{"formula": "hexagonal K3Sb", "xc": "r2SCAN", "remark": "without LO-TO splitting", "ω_max(Γ) [1/cm]": 135}
{"formula": "Zn2SeTe", "sg": "R3m", "xc": "PBEsol", "remark": "without LO-TO splitting", "ω_max(Γ) [1/cm]": 212}
{"formula": "ZnPbCs2Br6", "sg": "Pmm2", "xc": "LDA", "remark": "without LO-TO splitting", "ω_max(Γ) [1/cm]": 250}
{"formula": "YNaS2", "sg": "R-3m", "lab value": "highest zone-centre phonon 279 cm⁻¹ (powder, Raman)", "xc": "PBEsol", "remark": "without LO-TO splitting", "ω_max(Γ) [1/cm]": 272}
{"formula": "Ga2CaP2", "sg": "P63/mmc", "case": "at 3 GPa", "xc": "PBE", "remark": "without LO-TO splitting", "ω_max(Γ) [1/cm]": 330}
{"formula": "SnGe", "sg": "C2/m", "case": "+4.5% biaxial strain in the (010) plane", "xc": "PET-OMat-S (machine-learned potential)", "remark": "without LO-TO splitting", "ω_max(Γ) [1/cm]": 147}
{"formula": "GdScF6", "sg": "P-3m1", "xc": "SevenNet-l3i5+D3(BJ) (machine-learned potential)", "remark": "without LO-TO splitting", "ω_max(Γ) [1/cm]": 584}
{"formula": "Ge3Si", "sg": "P3m1", "case": "+2.4% biaxial strain in the (0001) plane, other dimensions held", "xc": "PBEsol", "remark": "without LO-TO splitting", "ω_max(Γ) [1/cm]": 377}